Computed values

body-centered cubic Li | HISS | volume per atom 21 A^3/atom; vs observed: volume = 21.61 Å³/atom (293 K, diffraction)